DFT results

At the DFT-PBE level, a freestanding sheet of GeInSbSe4 shows a mean NN distance of 2.717 Å, an out-of-plane distance between the outermost atoms of 10.11 Å, a lattice parameter a of 4.012 Å, a unit cell dimension b of 7.008 Å and a mean In-site bond distance (CN = 6) of 2.837 Å. According to DFT-PBE, β-silicon nitride (space group P6_3/m, #176) (P63 before optimization) has a mean atomic volume of 10.6 Å³ per atom. As measured, it has a volume of 10.39 Å³/atom (200 K, diffraction). According to DFT (LDA), NbCu3O4 (space group P-43m, #215) has a mean atomic volume of 15.8 Å³ per atom. According to DFT-PBE, AlCoMoTi (space group Pmmm, #47) (biaxial ε∥ = -3%, (010) plane) has a longest Co–neighbour distance in the first coordination sphere of 3.109 Å and an out-of-plane strain normal to (010) of 2.909 %. At the DFT-PBEsol level, NiMnH4 (space group P4/mmm, #123) (remark: doubtful: a reported test of magnetic order or of stability may not show what is said of it) shows a spin polarization ratio near the Fermi energy of -49.07 % and a maximum site-projected spin moment of 2.108 μB. At the GLLB-SC level, Pd3P2S8 (space group P-3m1) (-1.5% uniaxial strain along [1-100]) shows a theoretical band gap Eg of 2.46 eV. As measured, Pd3P2S8 (P-3m1) has an optical gap of 2.0 eV (roughly, at 300 K, from a Tauc plot of transmittance, on an exfoliated single crystal). At the Stillinger-Weber (force field) level, Cd6Se5Te (space group P3m1, #156) shows a shear modulus (VRH average) of 28.13 GPa, a Hill-averaged Young's modulus of 71.21 GPa, an elastic modulus C11 of 88.37 GPa, an elastic modulus C12 of 32.55 GPa, an elastic modulus C13 of 29.59 GPa and an elastic modulus C33 of 95.91 GPa. According to DFT-PBE, SnZrHf2O8 (space group I-42m, #121) has a formation energy from the elements of -2.92 eV atom⁻¹. At the DFT-PBE level, AlCuPt2 (space group P4/mmm, #123) (biaxial ε∥ = +0.5%, (100) plane) shows a c of 3.549 Å, a density of 14.07 g/cc, a mean NN distance of 2.666 Å, a shortest Al–X distance (X in the first shell) of 2.666 Å, a longest Al–neighbour distance in the first coordination sphere of 2.827 Å and an out-of-plane strain normal to (100) of -0.508 %. According to DFT-PBEsol, CsAsF6 (cesium hexafluoroarsenate) (space group R-3, #148) has a mean atomic volume of 17.9 Å³ per atom. According to DFT (LDA), Co4RuSi10 (space group Immm, #71) (biaxial ε∥ = +1.5%, (001) plane) has a density of states within about 0.4 eV of the Fermi energy of 0.431 states/eV per atom. At the DFT (r2SCAN) level, GaIn3AsSb3 (space group Pmm2, #25) ([100], [010] shear strain component = +5.4%) shows a theoretical band gap Eg of 0.00 eV.